Simulation summary

Compound; Space group; Case; Functional; Remark; Result; observed
yttrium molybdenum carbide (Y2Mo2C3); C2/m; -; DFT-r2SCAN; -; bulk modulus B 165 GPa; -
CaSiAs2; I-42d; -; DFT-r2SCAN; -; mass density 3.75 g/cm^3; -
Ba3Ta2S7; I4/mmm; -; r2SCAN+rVV10; -; "average Bader volume of Ba 26.3 Å3; average Bader volume of Ta 12.2 Å3; average Bader volume of S 27.1 Å3"; -
Sr2Pt4CuSn3 intermetallic; P-4m2; -; DFT-r2SCAN; -; "reflectance trough wavelength 560 nm; R_min at the reflectivity dip 49 %"; -
CaCoIr2Ga4 intermetallic; R-3m; 193Ir Mössbauer resonance; DFT-r2SCAN; -; δ(Ir) relative to metallic Ir 0.12 mm/s; -
lanthanum tin telluride (La4SnTe3); I4/mmm; -; r2SCAN+rVV10; -; Fermi-level density of states 0.45 per eV per atom; -
C7H15BF3N3O3S; P-1; -; r2SCAN+rVV10; -; "electron effective mass mn* (density of states) 8.2 m_0; conduction-band effective DOS at 300 K 5.8e+20 cm⁻³; energy separation to the next conduction band 0.06 eV; hole mass 17 m_0; m*_DOS,h 14 m_0; effective density of states in the valence band at 300 K 1.3e+21 cm⁻³"; -
CH8N10; P-1; -; r2SCAN+rVV10; -; mean atomic volume 9 A^3/atom; volume 9.55 Å³/atom (173 K, diffraction)
LiTl3U3Se8; R-3m; -; r2SCAN+rVV10; -; "average Bader volume of Li 4.2 Å3; average Bader volume of Tl 31.7 Å3; average Bader volume of U 20.8 Å3; average Bader volume of Se 35.3 Å3"; -
Mn2VGa; P4/mmm; -; DFT-r2SCAN; -; "reflectance trough wavelength 550 nm; R_min at the reflectivity dip 48 %"; -
La3Ir3Zn2 intermetallic; Cmcm; -; DFT-r2SCAN; -; average interband ε₂ between 800 and 2500 nm 42; -
magnesium sulphide; P63mc; -; DFT-r2SCAN; -; E_form -1.6 eV per atom; MgS (Fm-3m): formation enthalpy -345.8 kJ/mol (298 K)
ZrSe; Pnma; -; DFT-r2SCAN; -; "occupation n_4d per Zr atom 3.2; Zr 4d-band center vs. EF (occupied states) -2.77 eV; occupation n_4p per Se atom 4.5; Se 4p-band center vs. EF (occupied states) -4.94 eV"; -
sodium manganese selenide (Na3Mn2Se4); C2/c; -; r2SCAN+rVV10; -; "me* at 14° from the ab-plane normal 2.6 m_0; effective mass of electrons along the crystallographic b axis 4.9 m_0; electron effective mass in a direction tilted 14 degrees from the a axis 11 m_0"; -
titanium tin nitride (Ti2SnN); R3m; -; DFT-r2SCAN; -; "Ti 3d contribution to N(EF) in states per eV per Ti atom 0.91; Sn 5s contribution to N(EF) in states per eV per Sn atom 0.023; Sn 5p contribution to N(EF) in states per eV per Sn atom 0.16; N 2p contribution to N(EF) in states per eV per N atom 0.071"; -
calcium iron silicide (CaFeSi); Cmme; -; r2SCAN+rVV10; -; mean atomic volume 19 A^3/atom; -
sodium neodymium terbium selenide (Na3NdTb2Se6); C2/m; -; r2SCAN+rVV10; -; "electron effective mass along [100] 0.44 m_0; effective mass of electrons along the crystallographic b axis 0.44 m_0; effective electron mass along c* 0.64 m_0"; -
Zr5As3S; P63/mcm; -; DFT-r2SCAN; -; "Drude plasma energy ħΩ_p 3.14 eV; root mean square (RMS) electron velocity on the Fermi surface 3.77 ×10⁵ m/s; interconnect figure of merit ρλ 20.4 ×10⁻¹⁶ Ω m²; ωp,min 2.66 eV; largest principal plasma frequency 3.93 eV; figure of merit ρλ along the optimal transport axis 13.2 ×10⁻¹⁶ Ω m²"; -
BaCoZn2Ga; P4/mmm; -; DFT-r2SCAN; -; "unscreened intraband plasma energy 1.91 eV; lowest unscreened intraband plasma energy over electric-field directions 1.83 eV; first (lowest) plasmon energy 12.05 eV; solar-weighted absorptance of an optically thick sample 52 %; light transmittance τv of a 10 nm layer 21 %; hyperbolic bandwidth 0.00 eV"; -
Ca2PtAuN; P4/mmm; -; DFT-r2SCAN; metallic, and in good metals electrons carry most of the heat; "Pugh's ratio B/G 2.05; longitudinal wave speed cL 4.10 km s⁻¹; shear-wave speed cs 2.23 km s⁻¹; mean sound speed 2.49 km s⁻¹; Debye temperature θD 276 K; minimal lattice thermal conductivity (k_min) 0.66 W m⁻¹ K⁻¹"; -
Sc4Co3Ir intermetallic; Pmmm; -; DFT-r2SCAN; -; mean atomic volume 16 A^3/atom; -
RbEuBi intermetallic; P4/nmm; -; r2SCAN+rVV10; -; "effective density of states in the valence band at 300 K 6.2e+21 cm⁻³; splitting between the top valence band and the next same-spin band 0.00 eV; separation of the valence-band edges of the two spin channels 0.93 eV"; -
V2FeNi intermetallic; P4/mmm; -; DFT-r2SCAN; -; "unscreened intraband plasma energy 5.05 eV; lowest unscreened intraband plasma energy over electric-field directions 4.79 eV; first (lowest) plasmon energy 15.44 eV; solar-weighted absorptance of an optically thick sample 40 %; light transmittance τv of a 10 nm layer 20 %; hyperbolic bandwidth 0.00 eV"; -
IrPt2Ga8; C2/m; -; DFT-r2SCAN; -; "absorption cross section per particle volume (C_abs/V) for a small sphere immersed in water, 400 to 700 nm 13 μm²/μm³; absorption cross section per particle volume (C_abs/V) for a small sphere immersed in water, 700 to 1350 nm 5.1 μm²/μm³"; -
iron ruthenium gallium germanide (Fe4Ru8Ga3Ge); R-3m; -; DFT-r2SCAN; -; "first-neighbor distance r(Fe–Ru) 2.54 angstrom; first-neighbor distance r(Ru–Ge) 2.56 angstrom; first-neighbor distance r(Ru–Ga) 2.58 angstrom"; -
C14H14Br2N4Pb; P2/c; -; r2SCAN+rVV10; -; "m*_DOS,h 5.0 m_0; effective density of states in the valence band at 300 K 2.8e+20 cm⁻³; energy separation ΔE to the next valence band 0.00 eV"; -
Mn3O4; I41/amd; -; DFT-HSE06; -; calculated direct band gap 2.79 eV; -
Ba2Pt5Ag5 intermetallic; Pmmm; -; DFT-r2SCAN; -; "mean atoms-in-molecules (AIM) charge on Ba 1.37 e; mean atoms-in-molecules (AIM) charge on Pt -0.56 e; mean atoms-in-molecules (AIM) charge on Ag 0.01 e"; -
Ca5Mg4Al intermetallic; P4/mmm; -; DFT-r2SCAN; -; calculated band gap 0.0 eV; -
Ca2InBi6; C2/m; -; r2SCAN+rVV10; -; "mean atoms-in-molecules (AIM) charge on Ca 1.35 e; mean atoms-in-molecules (AIM) charge on In -0.10 e; mean atoms-in-molecules (AIM) charge on Bi -0.43 e"; -
HfZr4Ru intermetallic; C2/m; -; DFT-r2SCAN; -; "elastic stiffness C44 54.4 GPa; elastic stiffness C55 49.5 GPa; elastic stiffness C66 54.5 GPa; elastic stiffness C15 7.9 GPa; elastic stiffness C25 -1.4 GPa; elastic stiffness C35 -4.5 GPa"; -
Ca2Au3Ga intermetallic; Pmm2; -; DFT-r2SCAN; -; E_form -0.8 eV per atom; -